At the PBEsol+U level, RuAsSe (P21/c) shows an average volume per atom of 17.3 A^3/atom.
Experimentally, HfO2 (P21/c) has a volume of 11.53 Å³/atom (diffraction). According to LAK, rutile HfO₂ (P4₂/mnm) has an average volume per atom of 12.6 A^3/atom.